Calculations on WS3 (P6/mmm) with DFT-PBEsol yield a DOS near E_F (about ±0.4 eV) of 0.519 states/eV per atom, a Voigt–Reuss–Hill shear modulus of 41.70 GPa, a Young's modulus (Voigt–Reuss–Hill average) of 106.3 GPa, an elastic modulus C11 of 163.5 GPa, an elastic modulus C12 of 38.36 GPa and an elastic modulus C13 of 22.12 GPa.

Calculations on Mo3ReS8 (Pmm2) (+1% axial strain along [001] at fixed cross-section) with GFN1-xTB (tight binding) (remark: doubtful: it relaxed to a cell whose proportions differ from the given one's by over 8%) yield a DOS near E_F (about ±0.4 eV) of 0.233 states/eV per atom, a strain energy E_s of 0.637 meV/atom and a uniaxial tensile stress (negative in compression) of 1.242 GPa.

Calculations on TiIr3O8 (Cmmm) (+1% uniaxial strain parallel to [001]) with RPBE yield a DOS near E_F (about ±0.4 eV) of 0.412 states/eV per atom.

With DFT-PBEsol, we obtain for AuAg8In2Sb (Amm2) ((001) plane strained biaxially by +0.8%) a DOS near E_F (about ±0.4 eV) of 0.292 states/eV per atom, a strain energy E_s of 0.829 meV/atom and an average of the two in-plane principal stresses (tension taken as positive) of 0.888 GPa.

Calculations on Sc4Ir7Co (C2/m) (+0.8% uniaxial strain parallel to [001]) with DFT-PBE yield a DOS near E_F (about ±0.4 eV) of 0.849 states/eV per atom.

With DFT-PBEsol, we obtain for Ti2TaWAl8 (Imm2) (+1.5% uniaxial strain along [100]) a DOS near E_F (about ±0.4 eV) of 0.508 states/eV per atom, a strain energy E_s of 1.650 meV/atom and a uniaxial tensile stress (negative in compression) of 2.207 GPa.

With DFT (LDA), we obtain for B2 CaCd (Pm-3m) a DOS near E_F (about ±0.4 eV) of 0.646 states/eV per atom.

Calculations on Ti4Nb2C3N3 (Pm) ((001) plane strained biaxially by +1.6%) with DFT-r2SCAN yield a DOS near E_F (about ±0.4 eV) of 0.322 states/eV per atom, a strain energy E_s of 8.649 meV/atom and an average of the two in-plane principal stresses (tension taken as positive) of 8.488 GPa.

With DFT-PBE, we obtain for HfNb5CN5 (P3m1) (pressurized to 8 GPa) a DOS near E_F (about ±0.4 eV) of 0.403 states/eV per atom.

With vdW-DF-cx, we obtain for Pb2SnNb3O9 (P-3m1) (+2% axial strain along [11-20] at fixed cross-section) a DOS near E_F (about ±0.4 eV) of 0.356 states/eV per atom.

With DFT-r2SCAN, we obtain for NbSiC2 (P3m1) a DOS near E_F (about ±0.4 eV) of 0.341 states/eV per atom.

Calculations on Pb5Ge11 (P3m1) ((0001) biaxial strain, ε_∥ = +3%, ε_⊥ = 0) with DFT-PBEsol (remark: doubtful: the k-mesh, or the interpolation on it, may be too coarse) yield a DOS near E_F (about ±0.4 eV) of 0.224 states/eV per atom.

Calculations on W3MoSe2Te6 (Pm) (-4.5% biaxial strain in the (001) plane) with DFT (LDA) yield a DOS near E_F (about ±0.4 eV) of 0.309 states/eV per atom.

Calculations on W3Mo5N8 (P-3m1) with DFT-PBEsol (remark: doubtful: the cells may differ in a second way, such as a distortion that only some of them made, so their differences needn't come from the stated change) yield a DOS near E_F (about ±0.4 eV) of 0.447 states/eV per atom.

Calculations on MoCo2 (P6_3/mmc) with DFT-r2SCAN yield a DOS near E_F (about ±0.4 eV) of 1.454 states/eV per atom.

With DFT-PBEsol, we obtain for Au2CuInSn4 (Pmn2_1) (pressurized to 0.5 GPa) a DOS near E_F (about ±0.4 eV) of 0.390 states/eV per atom.

Calculations on Sn2Mo2SSe7 (P3m1) ((11-20) biaxial strain, ε_∥ = +1.6%, ε_⊥ = 0) with rev-vdW-DF2 yield a DOS near E_F (about ±0.4 eV) of 0.381 states/eV per atom, a strain energy E_s of 3.036 meV/atom and an average of the two in-plane principal stresses (tension taken as positive) of 1.240 GPa.

Calculations on TiMoSe2Te2 (Pm) (pressurized to 1 GPa) with r2SCAN+rVV10 yield a DOS near E_F (about ±0.4 eV) of 0.582 states/eV per atom.

With WC, we obtain for Hf2TiN3 (C2/m) (-3% axial strain along [001] at fixed cross-section) a DOS near E_F (about ±0.4 eV) of 0.328 states/eV per atom, a strain energy E_s of 16.04 meV/atom and a uniaxial tensile stress (negative in compression) of -16.41 GPa.

When unstrained Fe5B2P (tetragonal, I4/mcm) is measured, the ordered moment is 1.73 μB (for Fe, magnetization). Calculations on Fe5B2P (I4/mcm) (+1.5% biaxial strain in the (001) plane) with rev-vdW-DF2 yield a DOS near E_F (about ±0.4 eV) of 0.980 states/eV per atom, an electron spin polarization in an energy window around E_F of -39.82 % and a maximum atom-resolved spin moment of 1.820 μB.

With DFT-PBEsol, we obtain for Co2PtNiGe8 (C2/m) ((001) plane strained biaxially by -0.8%) a DOS near E_F (about ±0.4 eV) of 0.327 states/eV per atom, a strain energy E_s of 1.098 meV/atom and an average of the two in-plane principal stresses (tension taken as positive) of -1.389 GPa.

Calculations on CdCo2O3 (C2/m) (+1% biaxial strain in the (001) plane) with DFT-PBE yield a DOS near E_F (about ±0.4 eV) of 0.608 states/eV per atom, a maximum atom-resolved spin moment of 2.360 μB, a strain energy E_s of 1.202 meV/atom and an average of the two in-plane principal stresses (tension taken as positive) of 2.232 GPa.

With DFT-PBE, we obtain for InAg3O2 (Cmme) a DOS near E_F (about ±0.4 eV) of 0.135 states/eV per atom.

Calculations on HfZrSi2 (P2_1/c) (+3% uniaxial strain parallel to [001]) with DFT-PBEsol yield a DOS near E_F (about ±0.4 eV) of 0.292 states/eV per atom, a strain energy E_s of 10.17 meV/atom and a uniaxial tensile stress (negative in compression) of 6.291 GPa.

With r2SCAN+D3(BJ), we obtain for TaMo3S7Te (Cm) (-0.5% biaxial strain in the (100) plane) a DOS near E_F (about ±0.4 eV) of 0.238 states/eV per atom, a strain energy E_s of 0.879 meV/atom and an average of the two in-plane principal stresses (tension taken as positive) of -1.283 GPa.

Calculations on PtSSe (P-1) (P-1 order with 54% unlike pairs) with DFT-PBE yield a DOS near E_F (about ±0.4 eV) of 0.198 states/eV per atom.

Calculations on Ti3P-type Nb3Si (P42/n) with DFT (LDA) yield a DOS near E_F (about ±0.4 eV) of 0.714 states/eV per atom.

With DFT (LDA), we obtain for HfTiV2O8 (Imm2) ((001) plane strained biaxially by +0.8%) a DOS near E_F (about ±0.4 eV) of 0.377 states/eV per atom, an electron spin polarization in an energy window around E_F of 68.68 %, a maximum atom-resolved spin moment of 0.744 μB, a strain energy E_s of 1.547 meV/atom and an average of the two in-plane principal stresses (tension taken as positive) of 3.283 GPa.

Calculations on Ta2NbC3 (P-6m2) with DFT-PBEsol yield a DOS near E_F (about ±0.4 eV) of 0.428 states/eV per atom.

With WC, we obtain for Zr6CN5 (P-3m1) a DOS near E_F (about ±0.4 eV) of 0.299 states/eV per atom.

Calculations on NbReS2Te2 (Pmn2_1) with r2SCAN+rVV10 yield a DOS near E_F (about ±0.4 eV) of 0.319 states/eV per atom.

With r2SCAN+rVV10, we obtain for V2WTiO8 (Pm) (cell parameters taken from Hf2WTiO8) a DOS near E_F (about ±0.4 eV) of 0.376 states/eV per atom, an electron spin polarization in an energy window around E_F of 81.28 % and a maximum atom-resolved spin moment of 1.785 μB.